Calculated properties

scheelite-type BaWO4 (I41/a), Pb substituting for Ba, 1 in 4 by DFT (PBE) => lattice constant a 5.675 Å, lattice constant c 12.75 Å, mean distance from the doped site to its 8 nearest neighbours 2.734 Å, change in volume per atom -2.751 %
rhombohedral ordered Hf₀.₅Zr₀.₅C (R-3m) by DFT (PBE) => lattice constant a 3.309 Å, lattice constant c 16.20 Å
trigonal SnGe₂SSe₂ (P3m1) by DFT (PBEsol) => lattice constant a 3.962 Å, lattice constant c 9.942 Å
anatase HfO2 (I41/amd), Nb substituting for Hf, under -0.5% of biaxial strain in the (001) plane, 1 in 10 by DFT (PBEsol) => lattice constant a 3.953 Å, lattice constant c 10.48 Å, mean distance from the doped site to its 6 nearest neighbours 2.039 Å, change in volume per atom -0.462 %
trigonal SnMg₂S₃ (P-3m1), Br replacing S (next to 3 Mg and 3 Sn), 1-in-27 replacement by DFT (PBEsol) => lattice constant a 3.770 Å, lattice constant c 9.673 Å, mean distance from the doped site to its 6 nearest neighbours 2.924 Å, change in volume per atom 0.947 %
GaN (Cmc21), under +1.2% of biaxial strain in the (11-20) plane by DFT-LDA => lattice constant a 3.132 Å, lattice constant b 5.531 Å, lattice constant c 5.206 Å
monoclinic ordered Ta₀.₅Nb₀.₅P (Cm) by DFT (PBE) => lattice constant a 11.90 Å, lattice constant b 3.336 Å, lattice constant c 6.690 Å
trigonal ordered In₀.₅Ga₀.₅Se₀.₅Te₀.₅ (P3m1) by PBE+D3(BJ) => lattice constant a 4.063 Å, lattice constant c 16.42 Å
cubic YAgCs₂Br₆ (Fm-3m) by DFT (PBEsol) => lattice constant a 11.09 Å
6H-ZnS (P6₃mc), As replacing S (site 2 of 3), 1-in-18 replacement by DFT (PBE) => lattice constant a 3.850 Å, lattice constant c 19.01 Å, mean distance from the doped site to its 4 nearest neighbours 2.416 Å, change in volume per atom 0.841 %
monoclinic SiC (C2) by DFT (PBEsol) => lattice constant a 4.255 Å, lattice constant b 14.06 Å, lattice constant c 2.890 Å
AlCo, thin film exposing the (001) face, around 12 Å in thickness, indices relative to the ordered structure's axes by DFT (PBEsol) => lattice constant a 2.724 Å, lattice constant b 8.809 Å, mean distance to the nearest neighbour 2.445 Å, height between the outermost atoms 10.18 Å
rhombohedral ordered HgS₀.₅Te₀.₅ (R3m) by DFT (PBEsol) => lattice constant a 4.383 Å, lattice constant c 21.63 Å, density 7.767 g/cm³, mean distance to the nearest neighbour 2.612 Å, shortest distance between two atoms 2.520 Å
orthorhombic PbSnGe₂ (Pmm2), In replacing Sn, with 12.5% indium by DFT (PBEsol) => lattice constant a 4.148 Å, lattice constant b 4.447 Å, lattice constant c 6.485 Å, mean distance from the doped site to its 4 nearest neighbours 2.773 Å, change in volume per atom -0.502 %
orthorhombic WO₃ (Cmcm), vanadium replacing W, 1-in-8 replacement by DFT (PBE) (remark: doubtful: the cells may differ in a second way, such as a distortion that only some of them made, so their differences needn't come from the stated change) => lattice constant a 5.478 Å, lattice constant b 5.492 Å, lattice constant c 7.562 Å, mean distance from the doped site to its 6 nearest neighbours 1.924 Å, change in volume per atom -1.087 %
BiSb3Te6 (Cm), As substituting for Te (site 4 of 6), 1 in 18 by PBE+D3(BJ) => lattice constant a 7.394 Å, lattice constant b 4.271 Å, mean distance from the doped site to its 3 nearest neighbours 2.775 Å, change in volume per atom -1.966 %
trigonal ordered W₀.₅Mo₀.₅N (P3m1), O replacing N (site 4 of 4), with 6.25% oxygen by DFT-LDA => lattice constant a 2.818 Å, lattice constant c 11.36 Å, mean distance from the doped site to its 6 nearest neighbours 2.193 Å, change in volume per atom 0.254 %
orthorhombic RuWP₂ (Pmn2₁), Zr replacing W, with 25% zirconium by DFT (PBEsol) => lattice constant a 3.231 Å, lattice constant b 5.709 Å, lattice constant c 6.200 Å, mean distance from the doped site to its 6 nearest neighbours 2.591 Å, change in volume per atom 4.418 %
monoclinic Cu₅Ag₃O₄ (Pm) by DFT (PBEsol) => lattice constant a 4.502 Å, lattice constant b 6.373 Å, lattice constant c 6.012 Å, β of the conventional cell 96.56 °
tetragonal NbTiBa₂O₆ (P4/mmm) by DFT (PBE) => lattice constant a 4.085 Å, lattice constant c 8.166 Å, density 6.231 g/cm³, mean distance to the nearest neighbour 2.198 Å, mean distance from Ba to its 12 nearest neighbours 2.889 Å
Cu3TeS3Cl (R3m) by DFT (PBE) => lattice constant a 7.444 Å, lattice constant c 10.36 Å, density 4.509 g/cm³, mean distance to the nearest neighbour 2.338 Å, mean distance from Cu to its 4 nearest neighbours 2.356 Å; vs experimental value: a = 7.361, c = 10.401 Å (293 K, diffraction)
rhombohedral ordered AlP₀.₂As₀.₆Sb₀.₂ (R3m), C replacing As (site 3 of 3), 1-in-12 replacement by DFT (PBE) => lattice constant a 4.022 Å, lattice constant c 50.01 Å, mean distance from the doped site to its 4 nearest neighbours 2.044 Å, change in volume per atom -3.648 %
ScAlPAs (Pmn21) by DFT (PBEsol) => lattice constant a 4.084 Å, lattice constant b 7.734 Å, lattice constant c 5.621 Å
tetragonal W₃Nb (P4/mmm) by DFT (PBEsol) => lattice constant a 4.498 Å, lattice constant c 3.175 Å